First-principles data

GaBN₂ [P3m1, no. 156] by DFT (r2SCAN) → electron band mass 0.35 m_e
intermetallic Be₂SnPbBi₄ [I-4, no. 82], same cell size and shape as Be₂SnPbSb₄ by DFT (r2SCAN) → ⟨d_NN⟩ 2.561 Å, Bi-site bond length averaged over the 2 nearest neighbours 2.452 Å
intermetallic La₃Pt₂AuIn₃ [P-62m, no. 189] by hybrid DFT (HSE06) → formation energy from the elements -1.04 eV per atom
Al by DFT (r2SCAN) → bulk modulus 93 GPa; vs expt.: bulk modulus = 76 GPa (fcc, 298 K, from elastic constants)
Pb₃SeTe₂ [I4/mmm, no. 139], pressure: 3 GPa by r2SCAN+rVV10 → theoretical energy gap 0.54 eV
Hg₂GeTe₄ [I-42m, no. 121] by evGW0@r2SCAN → theoretical direct band gap 1.317 eV, median optical transition energy E_med 3.897 eV; vs expt.: Hg2GeTe4 (I-4): band gap = 0.4 eV (polycrystal, Goldsmid-Sharp estimate from the measured Seebeck maximum)
TaWTi2C4 [C2/m] by DFT-PBEsol → formation energy from the elements -0.69 eV per atom
Mg₂SiSe₄ [P-3m1, no. 164] by TPSSh → theoretical direct band gap 2.176 eV, median optical transition energy E_med 6.884 eV
W₃GaC₂ (tungsten gallium carbide) [P6₃/mmc, no. 194] by DFT-PBEsol → mean atomic volume 12.2 A^3/atom
Sr2Se3 [P-1] by DFT (LDA) → elastic-constant Debye temperature T_D 210.0 K
intermetallic Y₂Fe₂In [Cmmm, no. 65], +1.6% (010) biaxial strain, out-of-plane dimension fixed by DFT-PBEsol → theoretical energy gap 0.00 eV
α-B₂O₃ [P3₁21, no. 152], initial structure: P3121 by DFT (r2SCAN) → unit-cell edge length a 4.346 Å, lattice constant c 8.355 Å, density 2.537 g/cm3, ⟨d_NN⟩ 1.368 Å, shortest distance between boron and a neighbouring atom 1.366 Å; vs expt.: a = 4.336, c = 8.34 Å, density = 2.56 g/cm³ (B2O3-I (hexagonal))
NaCl-type BaS, (111) biaxial strain, ε = +1.6% by DFT-PBEsol → low-frequency dielectric constant 15.1; vs expt.: unstrained BaS (Fm-3m): static permittivity = 11.3
Hf6CuAuAl4 [I4/mmm] by DFT (r2SCAN) → formation energy from the elements -0.36 eV per atom
SrMg₂AgSi (strontium magnesium silver silicide) [I4mm, no. 107] by DFT (r2SCAN) → mean atomic volume 23.5 A^3/atom
intermetallic FeSn [C2/m, no. 12], ferromagnetic order by DFT-PBEsol → theoretical energy gap 0.00 eV; vs expt.: FeSn (P6/mmm): band gap = 0 eV (metallic, no gap)